Calculated properties

triclinic Rb3Co2O5 (P1) / r2SCAN+U / formation energy: -1.36 eV/atom
NiFeO3 (P-1) / r2SCAN+U / largest atomic moment: 3.85 μB / magnetisation: 0.00 T / lead of parallel spins over the best other order: -47 meV per magnetic atom
NaZnAs (P-6m2) / DFT-r2SCAN / magnetic moment: 0.00 μB/atom
monoclinic BaCoTeO6 (C2/c) / r2SCAN+U / volume: 14.4 Å³/atom
monoclinic BaVS3 (C2/c) / DFT-r2SCAN / magnetic moment: 0.00 μB/atom
K6MgSi8 (Pnnm) / DFT-r2SCAN / formation energy: -0.10 eV/atom
Ruddlesden–Popper Ba3Zr2O7 / DFT-r2SCAN / density: 6.08 g/cm³ / energy above competing phases: -1 meV/atom / cohesive energy: 6.59 eV/atom
tetragonal ThNi4Be5Si4 (I4/mcm) / DFT-r2SCAN / volume: 11.6 Å³/atom
YbIr3B2 (P6/mmm) / DFT-r2SCAN / shear modulus: 142.3 GPa / Young's modulus: 360 GPa
tetragonal CeSi2 (I4_1/amd) / BEEF-vdW (remark: the magnetic order is undecided) / magnetic moment: 0.21 μB/atom
cubic ZnSO4 (P-43n) / DD-r2SCANH with spin-orbit coupling / calculated band gap: 10.26 eV
PbLuO2Cl (P21/m) / DFT-r2SCAN / magnetic moment: 0.00 μB/atom
LaSbSe (P4/nmm) / DFT-PBE / volume: 28.4 Å³/atom
Li2MnSiO4 (I-42m) / DFT-r2SCAN / volume: 10.3 Å³/atom [experiment: Li2MnSiO4 (Pmn21): volume 10.52 Å³/atom (295 K, diffraction)]
trigonal Rb2LiAlF6 (P-3m1) / r2SCAN0 / calculated band gap: 11.34 eV
RbMnVO4 (P63) / r2SCAN+U / density: 3.36 g/cm³ / energy above competing phases: -25 meV/atom
tetragonal CeMn2Ge2N (P4/mmm) / DFT-r2SCAN / volume: 15.7 Å³/atom
EuGeSi (I41md) / DFT-r2SCAN / largest atomic moment: 6.78 μB / magnetisation: 0.00 T / size of the spin polarisation at Fermi level: 0.0 % / lead of parallel spins over the best other order: -11.8 meV per magnetic atom
orthorhombic Ni3O4 (Cmmm) / r2SCANh / largest atomic moment: 1.66 μB / magnetisation: 0.00 T / lead of parallel spins over the best other order: -113 meV per magnetic atom
tetragonal Sr2ScO3Cl (P4/nmm) / DFT-r2SCAN / density: 4.29 g/cm³ / energy above competing phases: -27 meV/atom / cohesive energy: 5.82 eV/atom
monoclinic RbNaZrF6 (C2/m) / r2SCAN0 / formation energy: -3.72 eV/atom
monoclinic GaB2AsO6 (C2) / DFT-r2SCAN / shear modulus: 22 GPa / Young's modulus: 54 GPa
monoclinic Lu2Se3 (C2/m) / r2SCAN+rVV10 / density: 8.02 g/cm³ / cohesive energy: 5.50 eV/atom
tetragonal NaCrOS (I4_1md) / DFT-r2SCAN / calculated least direct gap: 1.77 eV
BaRu2S2 (I4/mmm) / DFT-r2SCAN / density: 6.95 g/cm³ / energy above competing phases: 321 meV/atom / cohesive energy: 4.97 eV/atom / states at Fermi level: 0.68 per eV per atom
cubic LiScAl2 (Fm-3m) / DFT-PBE / formation energy: -0.26 eV/atom
rhombohedral EuAg4Sb2 (R-3m) / DFT-r2SCAN / largest atomic moment: 6.86 μB / magnetisation: 0.51 T / size of the spin polarisation at Fermi level: 45 % / lead of parallel spins over the best other order: 7 meV per magnetic atom [experiment: saturation moment per atom 0.9857 μB (trigonal CaCu4P2-type, single crystal, in a saturating field, 2 K, VSM magnetisation)]
tetragonal Lu2Mn3Si5 (P4/mnc) / DFT-r2SCAN / calculated band gap: 0.00 eV
orthorhombic GeS (Pnma) / DD-RSH-CAM with spin-orbit coupling / calculated excess of the least direct gap over the band gap by DD-RSH-CAM: 0.07 eV
monoclinic KNaSi2O5 (P2_1) / DFT-r2SCAN / calculated band gap: 5.24 eV
cubic Cs2PtBr6 (Fm-3m), NSP calculation / DFT-PBE / density: 4.62 g/cm³ / cohesive energy: 2.76 eV/atom
orthorhombic K2SnAs2 (Ibam) / r2SCAN+rVV10 / volume: 33.1 Å³/atom